Calculated properties

formula; space group; system; functional; computed minimum direct band gap [eV]; expt.
Mg2STe; P3m1; -; GW (G0W0@PBE); 2.877; -
orthorhombic ordered GeS0.5Se0.5; Pmn21, no. 31; (010) plane strained biaxially by +2.4%; TASK; 1.897; unstrained GeS0.5Se0.5 (alloy, Pnma): smallest direct gap = 1.38 eV (polarised absorption and photoreflectance)
monoclinic InAl2BN4; Cm, no. 8; -; PBE0@PBE; 3.665; -
half-Heusler ScPtSb; F-43m, no. 216; -; HSE; 1.144; -
rock-salt SrS; Fm-3m; at 1.5 GPa; PBE+D3; 3.275; SrS (NaCl structure, Fm-3m) at ambient pressure: smallest direct gap = 4.83 eV (2 K, at X)
wurtzite SiC; -; (10-10) plane strained biaxially by -0.8%; GGA-PBE; 3.920; unstrained SiC (3C, F-43m): smallest direct gap = 6.0 eV (298 K)
Ta2O5; Pmmn; -; HSE06@PBE; 4.545; Ta2O5 (Amm2): band gap = 4.0 eV (powder, diffuse reflectance)
orthorhombic SnTeO4; Cmmm, no. 65; -; mBJ; 2.357; -
A-type Y2O3; P-3m1, no. 164; (0001) plane strained biaxially by +1%; revPBE; 4.345; unstrained Y2O3 (Ia-3): band gap = 5.6 eV (approximate)
high cristobalite (SiO2); -; -; GW (G0W0@PBEsol); 8.627; SiO2 (P42/mnm): optical gap = 8.75 eV (single crystal, 290 K, optical absorption threshold)
LiI; P63mc; -; GW (G0W0@PBE); 6.247; LiI (P63mc): optical gap = 6.12 eV (film, exciton spectrum)
orthorhombic NaOH; -; -4.5% [010] uniaxial strain, lateral dimensions fixed; HSE06@PBE; 4.748; -